crystal  space group  case  expt.  theory  remark  result
CuPbTlAs₂S₅  P-1  -  density = 5.71 g/cm³ (wallisite)  r2SCAN+rVV10  -  ρ_calc 5.68 g/cm³; signed distance to the hull of all other phases (positive above) 11 meV atom⁻¹; crystal binding energy relative to isolated atoms 3.48 eV/atom
PtTe  P4₂/m  -  -  r2SCAN+rVV10  -  ρ_calc 11.26 g/cm³; signed distance to the hull of all other phases (positive above) 65 meV atom⁻¹; crystal binding energy relative to isolated atoms 4.61 eV/atom
Au₈Ag  I4/mmm  -  -  r²SCAN  -  net magnetic moment μ 0.00 μB per atom
Mn2Sb2O7  Fd-3m  -  -  r²SCAN  -  calculated Eg (direct) 0.53 eV
InY₃O₆  Ia-3  -  -  r2SCAN+rVV10  -  ρ_calc 5.50 g/cm³; signed distance to the hull of all other phases (positive above) 31 meV atom⁻¹; crystal binding energy relative to isolated atoms 6.65 eV/atom
Ca₃AsP₂  P-62m  -  -  r²SCAN  -  ρ_calc 2.86 g/cm³; signed distance to the hull of all other phases (positive above) 10 meV atom⁻¹; crystal binding energy relative to isolated atoms 3.92 eV/atom
InPr₂Ge₂  P4/mbm  -  -  r²SCAN  -  incompressibility 66 GPa
Sc3CdN  Pm-3m  (210) surface  -  r²SCAN  -  electron work function 3.00 eV
Nd3FeGaSe7  P63  -  -  HSE06  4f levels left out  calculated Eg (direct) 2.49 eV
Cu₂SrGeS₄  P3₂21  -  -  an optimally tuned hybrid (PBE-based)  -  tuned fraction of short-range exact exchange 26.1 %; quadratic spread of the Wannier function used to tune the functional 0.73 Å²
Mg₃BaLi₂  P6/mmm  -  -  r2SCAN+rVV10  -  highest magnetic moment on any atom 0.14 μB; saturation magnetic polarisation Js 0.05 T; abs(P(EF)) 23 %
PtSrSi₃  I4mm  -  -  r2SCAN, quasi-harmonic to first order  -  direction-averaged linear expansion coefficient αL(300 K) computed with the r2SCAN functional 11.3 ×10⁻⁶ K⁻¹; r²SCAN mean coefficient of linear thermal expansion (CLTE) between 300 and 1000 K 12.1 ×10⁻⁶ K⁻¹; r2SCAN-calculated mean Grüneisen constant at 300 K 1.70; (∂P/∂T)_V at 300 K (r2SCAN) 3.49 MPa/K; r2SCAN lattice thermal expansion coefficient (1/a)(da/dT) at 300 K 12.8 ×10⁻⁶ K⁻¹; axial thermal expansivity along b at T = 300 K from r²SCAN 12.8 ×10⁻⁶ K⁻¹
AlLaCaO₄  C2/m  -  -  HSE06  -  net magnetic moment μ 0.00 μB per atom
Zr₃SiO₈(001)  I-42m  -  -  r²SCAN  -  ΔE_ads(H₂O) at a metal/metalloid cation site -1.30 eV; ΔE_ads(NH₃) at a metal/metalloid cation site -1.37 eV; E_ads(H₂O) − E_ads(NH₃) on a metal or metalloid ion 0.07 eV
AlZn₂CuSe₄  I-42m  -  -  HSE06  -  calculated bandgap 2.19 eV
Sn₃AgHf₅  P6₃/mcm  -  -  r2SCAN+rVV10  -  volume 20.8 Å3/atom
Zr₃Sc₂N₄  P-3m1  -  -  PBEsol  the magnetic order is undecided  highest magnetic moment on any atom 0.05 μB; saturation magnetic polarisation Js 0.04 T; abs(P(EF)) 32 %
FeTi₂Si₂  C2/m  -  -  r²SCAN  -  net magnetic moment μ 0.00 μB per atom
Fe5Co6Al  Immm  (001) surface  -  r²SCAN  -  E_ads(O) from r2SCAN -0.848 eV
Fe₂UGe₂  I4/mmm  -  -  r²SCAN  -  ρ_calc 9.68 g/cm³; signed distance to the hull of all other phases (positive above) -22 meV atom⁻¹; crystal binding energy relative to isolated atoms 4.78 eV/atom; N(EF) 0.59 per eV per atom
Sc₃PbTe₂  Immm  -  -  r2SCAN+rVV10  -  volume 25.6 Å3/atom
Ti4MoCo  Cmmm  -  -  PBEsol  -  modulus of rigidity 54 GPa; E 145 GPa
ScSbS3  Pnma  -  -  r²SCAN  -  volume 23.7 Å3/atom
ThB₂C(01-12)  R-3m  -  -  PBEsol  -  surface energy σ 1.83 J m-2
double perovskite BiYBa₂O₆  -  -  volume = 15.73 Å³/atom (diffraction)  r2SCAN+rVV10  -  volume 15.8 Å3/atom
Ru₂Ba₃O₇  I4/mmm  -  -  r²SCAN  -  modulus of rigidity 68 GPa; E 175 GPa
HfCoSi  Pnma  (101) surface  -  r²SCAN  -  electron work function 3.62 eV
rock-salt ZrC  Fm-3m  -  formation enthalpy = -196.65 kJ/mol (298 K)  LDA  -  formation energy -0.93 eV/atom
InGeSe  R-3m  neutral missing In atom, In-rich  -  r2SCAN+rVV10  -  formation energy 2.74 eV
Zn₄MgTe₅  I-4m2  -  -  HSE06  -  calculated Eg (direct) 2.41 eV; calculated band gap with SOC 2.11 eV
PbSb2Te4  R-3m  -  -  HSE06+D3  -  net magnetic moment μ 0.00 μB per atom
VTi₃C₂Sb₂(0001)  P3m1  -  -  r²SCAN  on the first side of (0001), with the saddle 0.30 eV below the gas  NH₃ dissociation barrier starting from the gas-phase molecule at the r2SCAN level 0.00 eV